Ir5CoAl4 [P4/mmm] (at 5 GPa) was studied in DFT-PBEsol, where its mean atomic volume equals 13.0 Å3/atom.
Within DFT-r2SCAN, rhombohedral In5GaAlN7 [R3m] (uniaxial strain ε = -1.5% along [0001]) is found to have a mean atomic volume of 11.5 Å3/atom.
Ni2PbGa2 [P63/mmc] was studied in DFT-PBEsol, where its mean atomic volume equals 16.3 Å3/atom.
Within EAM (force field), rhombohedral PtTi [R-3m] is found to have a mean atomic volume of 16.0 Å3/atom. As measured, PtTi (Pm-3m) has a volume of 16.26 Å³/atom (diffraction).
cubic perovskite SrTaO3 [Pm-3m] (+3% biaxial strain in the (110) plane) was studied in DFT-r2SCAN, where its mean atomic volume equals 13.5 Å3/atom.
Within DFT (LDA), ScHfCu4Ga2 [P4/mmm] (remark: doubtful: it relaxed to a cell whose proportions differ from the given one's by over 8%) is found to have a mean atomic volume of 14.2 Å3/atom.
cubic MnFe11Ir4 [Pm-3m] (+1.6% (001) biaxial strain) was studied in DFT-PBEsol, where its mean atomic volume equals 12.4 Å3/atom.
Within DFT-HSE06, MoPt4Ni4 [I4/mmm] is found to have a mean atomic volume of 13.2 Å3/atom.
Within B1WC, rhombohedral AuGaSe2 [R-3m] is found to have a mean atomic volume of 23.0 Å3/atom.
tetragonal PbZn4Te5 [I4/mmm] was studied in optPBE-vdW, where its mean atomic volume equals 27.3 Å3/atom.
Within PET-OMAD-S+D3(BJ) (machine-learned potential), Mg2ZnHgSSe3 [Pm] (at 2 GPa) is found to have a mean atomic volume of 23.3 Å3/atom.
orthorhombic Sr4Rh3P [Pmm2] was studied in DFT-HSE06, where its mean atomic volume equals 27.1 Å3/atom.
Within PET-OMat-S (machine-learned potential), monoclinic TiPtNi2Si4 [Pm] is found to have a mean atomic volume of 13.8 Å3/atom.
Zr2CoNiPb2 [P-4m2] was studied in DFT-HSE06, where its mean atomic volume equals 19.9 Å3/atom.
Within DFT-PBEsol, cubic CuVO3 [Im-3] is found to have a mean atomic volume of 9.4 Å3/atom.
Within DFT-PBEsol, tetragonal Mo3Al4 [I4/mmm] is found to have a mean atomic volume of 15.1 Å3/atom.